First-principles data

At the the study of a defect (r²SCAN, against HSE06's band edges, with one trapped carrier's self-interaction removed) level, O_{i} in Ba2In2O5 in Ima2 shows a formation energy of the defect with the Fermi level at mid-gap, under growth conditions that favour it of 0.75 eV and an energy to form the interstitial from its elemental reservoir at a mid-gap Fermi level of -0.35 eV.

At the r2SCAN meta-GGA level, L10 PdCd (100) shows a work function Φ of 3.97 eV.

At the r2SCAN meta-GGA level, KSbO3-type Bi3Ru3O11 (100) (remark: perhaps lowered by a distortion) shows a surface formation energy of 0.90 J m-2.

According to rev-vdW-DF2, Lu2Se2S in Immm has an atomic volume of 25.5 Å³/atom.

According to r2SCAN meta-GGA, Mg_{i} in Fe15Ir in Pm-3m (remark: with one Fe atom pushed out of its site, with the framework broken) has a binding energy of an extra magnesium atom to the host lattice of -5.30 eV.

According to B3LYP, Si28C3N in I-43m has an E_form of 0.23 eV per atom.

At the r2SCAN meta-GGA level, Ca4Zr4Ge7O25(CO3) in P1 (no spin) shows an atomic volume of 13.3 Å³/atom.

At the the study of a defect (r²SCAN, against HSE06's band edges) level, Cd_{Al} in CuAlTe2 in I-42d shows a formation energy of the defect with the Fermi level at mid-gap, under growth conditions that favour it of -0.27 eV.

According to DFT (PBEsol), ZrHg3 in Pm-3m has a density ρ of 13.87 g/cm³, a ΔE vs. competing phases of -28 meV atom⁻¹ and a density of states at the Fermi level of 0.83 per eV per atom.

According to r2SCAN meta-GGA, the (001) surface of ZrNiZn4 in Pmma has an E_ad (intact CO2, r2SCAN) of -1.87 eV.

In the lab, Sr2CuO3 (Immm) shows an optical gap of 1.5 eV (roughly, the absorption edge, at an unstated temperature). At the r2SCAN meta-GGA level, Sr2CuO3 in Immm shows a calculated energy gap of 1.14 eV.

According to time-dependent r²SCAN, AcPt2In in P6_3/mmc has an energy of the dominant peak in the electron energy-loss spectrum from time-dependent DFT of 26.2 eV.

At the r2SCAN meta-GGA level, Pd3Hg in I4/mmm shows a bulk modulus B of 156 GPa.

According to the study of a defect (r²SCAN+rVV10, against HSE06's band edges, with one trapped carrier's self-interaction removed), Na_{Cd} in CdInPS in R3m has a formation energy of the defect with the Fermi level at mid-gap, under growth conditions that favour it of 1.03 eV.

According to r2SCAN meta-GGA, La2Rh2In in C2/c has a shear modulus G of 15 GPa and an E of 42 GPa.

According to r2SCAN meta-GGA, Ca5LaPd6 in Cmmm has an E_form of -0.70 eV per atom.